Simulation summary

ZrHfCl6 (P-31m) | PET-OMat-S (machine-learned potential) (remark: doubtful: it includes the strain energy of another functional's geometry) | E<sub>f</sub> -1.93 eV per atom
TaTiWMo (Pmmn), -3% uniaxial strain along [100] | r2SCAN | computed bandgap 0.00 eV
NaGa<sub>4</sub> (I4/mmm, No. 139), -3.6% biaxial strain in the (001) plane | MACE-MPA-0 (machine-learned potential) | frequency of the lowest Γ-point optical mode (negative values denote imaginary frequencies) 52.44 cm⁻¹
ordered Sn<sub>0.75</sub>Si<sub>0.25</sub>C (P-43m, No. 215) | PBEsol | static k value 13.2
ordered Mg<sub>0.5</sub>Cd<sub>0.25</sub>Zn<sub>0.25</sub>Se (Pm, No. 6), +2% uniaxial strain along [100], other dimensions held | PBE0@PBE | computed smallest direct gap 2.996 eV
mercury telluride (F-43m, No. 216) | PBE+D3 (remark: doubtful) | G<sub>VRH</sub> 13.61 GPa | E<sub>VRH</sub> 37.31 GPa | elastic stiffness c44 20.06 GPa | aggregate shear-wave velocity V<sub>S</sub> 1.343 km s⁻¹ | θ<sub>D</sub> from the mean sound velocity 136.4 K [experimental value: shear modulus = 14.7 GPa, Young's modulus = 39.4 GPa (290 K, Hill average from single-crystal stiffnesses), C44 = 20.4 GPa (single crystal, 290 K), Debye temperature = 142 K (zinc blende, from elastic constants)]
ordered PbHf<sub>0.5</sub>Ti<sub>0.5</sub>O<sub>3</sub> (P4mm, No. 99) | PBE | E<sub>f</sub> -2.44 eV per atom
KH2PO3S (Cm), +1% biaxial strain in the (010) plane, other dimensions held | GLLB-SC (remark: doubtful) | hole effective mass m<sub>h</sub>* harmonically averaged over directions 8.459 mₑ
tungsten trioxide (P4/nmm, No. 129), +4.5% shear strain between [001] and [110] | PBE (remark: doubtful) | minimum first-shell distance around W 1.768 Å
SnSi<sub>6</sub>C<sub>7</sub> (R3m, No. 160), +2% biaxial strain in the (11-20) plane | PBE | strain perpendicular to the (11-20) plane -0.610 %
ordered Sn<sub>0.25</sub>Si<sub>1.25</sub>Ge<sub>0.5</sub>C (P3m1, No. 156) | LDA (remark: doubtful: it includes the strain energy of another functional's geometry) | E<sub>f</sub> 0.34 eV per atom
BaLaBiCl<sub>8</sub> (C2, No. 5), -1% uniaxial strain along [010] | PBEsol | hole effective mass m<sub>h</sub>* harmonically averaged over directions 1.652 mₑ | E(ε) − E(0) 0.624 meV atom⁻¹ | longitudinal stress in uniaxial tension (+) or compression (−) -0.712 GPa
Co<sub>2</sub>NiSi<sub>6</sub> (P-3m1, No. 164) | PBEsol (remark: doubtful: it includes the strain energy of another functional's geometry) | E<sub>f</sub> -0.55 eV per atom
SnTiO<sub>3</sub> (Pm-3m, No. 221), on the lattice of SnZrO3 | PBEsol | mean nearest-neighbor separation 2.235 Å | average Ti-site bond length (6 nearest neighbors) 2.064 Å
Ta2O5 (Pmm2), at 20 GPa | LDA | volume 11.2 Å3/atom [experimental value: Ta2O5 (Pmmm) at ambient pressure: volume = 12.73 Å³/atom (diffraction)]
alpha-SnO (P4/nmm), -0.75% biaxial strain in the (001) plane | r2SCAN+rVV10 | average DOS within approximately ±0.2 eV of the Fermi level 0.044 states/eV per atom | E(ε) − E(0) 1.308 meV atom⁻¹ | ⟨σ<sub>∥</sub>⟩ (tension positive) -1.465 GPa
ordered GaP<sub>0.5</sub>As<sub>0.5</sub> (F-43m, No. 216) | MACE-MPA-0 (machine-learned potential) | E<sub>f</sub> -0.39 eV per atom
Si<sub>3</sub>GeSn<sub>2</sub> (I-4m2, No. 119), at 3 GPa | r2SCAN+rVV10 | computed bandgap 0.45 eV
Na<sub>2</sub>H<sub>3</sub>CO<sub>4</sub>F (P2<sub>1</sub>/m, No. 11) | r2SCAN | lattice parameter along the a axis 5.019 Å | b 6.189 Å | lattice constant c 7.105 Å | density 2.264 g cm⁻³ | mean nearest-neighbor separation 1.359 Å | conventional unit cell angle β 106.8 degrees
TiHf<sub>2</sub>VSi<sub>4</sub> (Pmmm, No. 47) | PBEsol | average DOS within approximately ±0.2 eV of the Fermi level 0.568 states/eV per atom
GdPtAu<sub>3</sub>B (P6/mmm, No. 191) | PBE+U | lattice parameter along the a axis 5.741 Å | lattice constant c 7.554 Å
WCo3PtPd3 (P-4m2) | MACE-MPA-0 (machine-learned potential) | volume 13.7 Å3/atom
ordered InAl<sub>0.5</sub>Ga<sub>0.5</sub>O<sub>3</sub> (R3, No. 146), -2% biaxial strain in the (0001) plane | PBE (remark: without LO-TO splitting) | maximum zone-center phonon frequency (no LO-TO splitting) 657 cm⁻¹
InGaAlP<sub>3</sub> (P3m1, No. 156) | PET-OMat-S (machine-learned potential) (remark: without LO-TO splitting) | maximum zone-center phonon frequency (no LO-TO splitting) 426 cm⁻¹